Simulation summary

## CrB-type molybdenum monoboride
PBEsol results
density of states within about 0.2 eV of the Fermi energy: 0.462 states/eV per atom
average band velocity magnitude at EF: 5.721 10⁵ m/s

## W2Nb3 [Fmmm]
PBE results
density of states within about 0.2 eV of the Fermi energy: 0.826 states/eV per atom

## Zr2NbN3 [P-3m1, no. 164], -2% isotropic strain within the (0001) plane
LDA results
density of states within about 0.2 eV of the Fermi energy: 0.366 states/eV per atom

## HgMnSe2 [P3m1, no. 156]
PBE results
density of states within about 0.2 eV of the Fermi energy: 0.032 states/eV per atom
spin polarisation of the electronic states near the Fermi level: 44.97 %
maximum local spin moment: 4.299 μ_B

## WPt3 [I4/mmm, no. 139], -2.25% (001) biaxial strain, out-of-plane dimension fixed
PW91 results
density of states within about 0.2 eV of the Fermi energy: 0.641 states/eV per atom
average band velocity magnitude at EF: 4.711 10⁵ m/s

## GeWO5 [Amm2, no. 38]
r2SCAN results
density of states within about 0.2 eV of the Fermi energy: 0.107 states/eV per atom

## RbPbInP2 [P-4m2, no. 115]
PBE results
density of states within about 0.2 eV of the Fermi energy: 0.332 states/eV per atom

## rock-salt yttrium monotelluride [Fm-3m, no. 225]
PBEsol results
density of states within about 0.2 eV of the Fermi energy: 0.604 states/eV per atom
average band velocity magnitude at EF: 7.579 10⁵ m/s

## CuSn [P6/mmm], +2.4% biaxial strain in the (0001) plane
r2SCAN+rVV10 results
density of states within about 0.2 eV of the Fermi energy: 0.369 states/eV per atom
E(ε) − E(0): 5.159 meV per atom
average in-plane stress (tensile positive): 1.630 GPa

## NbN [Fm-3m]
PBEsol results
density of states within about 0.2 eV of the Fermi energy: 0.477 states/eV per atom
VRH shear modulus G: 138.7 GPa
Young's modulus (Voigt–Reuss–Hill average): 365.9 GPa
single-crystal elastic constant C11: 722.2 GPa
single-crystal elastic constant C12: 144.6 GPa
single-crystal elastic constant C44: 80.73 GPa
lab value: shear modulus = 165 GPa (Voigt average of elastic constants measured by neutron scattering), Young's modulus = 400 GPa (sound velocity), C11 = 608 GPa (295 K, neutron scattering), C12 = 134 GPa (295 K, neutron scattering), C44 = 117 GPa (295 K, neutron scattering)

## Co3Sn3Si [Cm, no. 8]
LAK results
density of states within about 0.2 eV of the Fermi energy: 0.492 states/eV per atom

## Ti3AlB [Pm-3m, no. 221]
AM05 results
density of states within about 0.2 eV of the Fermi energy: 0.605 states/eV per atom

## Ni3Ag3Sn2 [Pm, no. 6]
r2SCAN results
density of states within about 0.2 eV of the Fermi energy: 0.450 states/eV per atom

## ordered Mg0.5Cd0.5ScV [Cmmm, no. 65], +0.8% isotropic strain within the (001) plane
LAK results
density of states within about 0.2 eV of the Fermi energy: 0.492 states/eV per atom

## PtCu4 [R-3m, no. 166]
r2SCAN results
density of states within about 0.2 eV of the Fermi energy: 0.322 states/eV per atom

## C15 CaPd2 [Fd-3m, no. 227], at 12 GPa
revTPSS results
density of states within about 0.2 eV of the Fermi energy: 0.564 states/eV per atom

## ordered Sr0.5Ca0.5TaO3 [Amm2, no. 38]
PBE results
density of states within about 0.2 eV of the Fermi energy: 0.251 states/eV per atom

## Sn2SiGe3 [Imm2, no. 44], +1% (001) biaxial strain, out-of-plane dimension fixed
LDA results
density of states within about 0.2 eV of the Fermi energy: 0.035 states/eV per atom
E(ε) − E(0): 2.262 meV per atom
average in-plane stress (tensile positive): 1.402 GPa

## Nb3W2Mo [P3m1, no. 156]
LAK results
density of states within about 0.2 eV of the Fermi energy: 0.702 states/eV per atom

## AlBP2 [C2/m], at 8 GPa
optB88-vdW results
density of states within about 0.2 eV of the Fermi energy: 0.234 states/eV per atom

## RuWN2 [P3m1, no. 156]
r2SCAN results
density of states within about 0.2 eV of the Fermi energy: 0.591 states/eV per atom
average band velocity magnitude at EF: 3.700 10⁵ m/s

## Ti4VCN4 [Immm, no. 71], -1.5% isotropic strain within the (001) plane
LDA results
density of states within about 0.2 eV of the Fermi energy: 0.440 states/eV per atom

## Hf3Zn [Pmm2, no. 25]
PBEsol results
density of states within about 0.2 eV of the Fermi energy: 0.879 states/eV per atom

## Ag2CoAl [P3m1, no. 156]
LDA (VWN) results
density of states within about 0.2 eV of the Fermi energy: 0.673 states/eV per atom
average band velocity magnitude at EF: 3.841 10⁵ m/s
spin polarisation of the electronic states near the Fermi level: -34.29 %